Calculated properties

[r²SCAN] RuLa2C [Immm]: volume = 27.2 Å³ per atom
[SCAN] GaPd2Sc [P4/mmm]: volume = 16.0 Å³ per atom [expt.: GaPd2Sc (Fm-3m): volume = 15.97 Å³/atom (diffraction)]
[r²SCAN] Ca6Al2O [C2/m]: energy of formation = -0.79 eV per atom
[r²SCAN] RuLiAs2O6 [R3] (remark: not the ground state; doubtful): net moment = 0.30 μB per atom
[PBEsol] In4PAsN2 [P-42m]: volume = 20.6 Å³ per atom
[PBEsol] Bi2YLaO4Se2 [Amm2]: longitudinal speed of sound in a polycrystal = 4.028 km/s, transverse speed of sound in a polycrystal = 2.108 km/s, elastic Debye temperature = 266.5 K
[r²SCAN] Cd2Mg2SSe3 [P3m1], +2% (11-20) biaxial strain (remark: without LO-TO splitting): top optical phonon = 346 cm⁻¹
[PBEsol] AgC2N3 [Pnma], -1% (001) biaxial strain: lowest optical phonon at the zone centre (negative if imaginary) = -38.06 cm⁻¹, mean electronic relative permittivity = 3.706, long-wavelength refractive index (mean over directions) = 1.925
[BEEF-vdW] Pd2SiGe2 [Cm]: energy of formation = -0.15 eV per atom
[r²SCAN] Cu2GeSeTe2 [Cmc2_1]: highest zone-centre vibration of the computed cell = 229.3 cm⁻¹
[AM05] cinnabar HgTe, +2% equibiaxial strain in (11-20), other strain components zero: energy relative to the unstrained cell = 6.386 meV/atom, mean in-plane stress, positive in tension = 1.778 GPa
[HSE06] PdIrBa2O6 [Fm-3m] (remark: not the ground state; doubtful): theoretical band gap = 1.30 eV
[HSE06] NiIrSi [P4_2/mmc]: volume = 13.4 Å³ per atom
[PBEsol] HgZnAg8Sr2 [P-6m2]: volume = 21.0 Å³ per atom
[r²SCAN] Lu6TeO12 [R-3] (remark: without LO-TO splitting): top optical phonon = 712 cm⁻¹
[PBEsol] Li3SbSe4 [I-42m]: static permittivity = 8.3
[HSE06+D3] PbCl4 [I-42m], at 6 GPa: change in volume = -30.67 %
[HSE06] SnIn5Ni2Sr2 [C2]: volume = 24.5 Å³ per atom
[RS-DDH] K2SiCl6 [Fm-3m]: theoretical smallest direct gap = 6.222 eV
[PBEsol] MgBe2As2 [P-3m1]: volume = 15.7 Å³ per atom
[PBEsol] AlLaSe2 [Pmn2_1]: lowest optical phonon at the zone centre (negative if imaginary) = 70.90 cm⁻¹
[r2SCAN+D3(BJ)] Bi2Au2O2SSe [P4mm], lattice fixed to that of Ag2Bi2O2SSe: lowest optical phonon at the zone centre (negative if imaginary) = -124.8 cm⁻¹
[r2SCAN+D3(BJ)-ATM] GaZn2La3 [P4/mmm]: energy of formation = -0.42 eV per atom
[AM05] AlGaNAs [P222_1] (remark: doubtful: the average over energy may be far from the value at the Fermi level itself, and can even change the other way): density of states within about 0.2 eV of the Fermi level = 0.172 states/eV per atom